Crystal  Symmetry  Theory  Remark  Bulk elastic modulus [GPa]  experimental value
Nb2LiO5  Cmmm  PBEsol  -  191  -
CuAu-I ordered In0.5Ga0.5As  P-4m2  PBE  -  54  -
PtSTe  F-43m  PBEsol  -  46  -
AlGa6N3As4  R3m  PET-OMat-S (machine-learned potential)  -  78  -
WZ InAs  -  PET-OMAD-S (machine-learned potential)  -  52  InAs (F-43m): bulk modulus = 58.4 GPa
ordered Sc0.75Ga0.25N  R-3m  PBEsol  -  216  -
Ni6GeSi5  Pmm2  PET-OMat-S (machine-learned potential)  doubtful: it relaxed to a cell whose proportions differ from the given one's by over 8%  168  -
wurtzite CuCl  -  GFN1-xTB (tight binding)  -  59  CuCl (sphalerite, F-43m): bulk modulus = 39.3 GPa
Cr  Im-3m  PBE  doubtful  261  bulk modulus = 160.2 GPa
rutile SnO2  P42/mnm  r²SCAN  -  207  bulk modulus = 203 GPa (polycrystal, ultrasonic)
YTe  P-6m2  LDA  -  72  YTe (phase not stated): bulk modulus = 67 GPa
face-centered cubic Pd  -  PBEsol  doubtful  207  bulk modulus = 180.8 GPa (298 K, isothermal)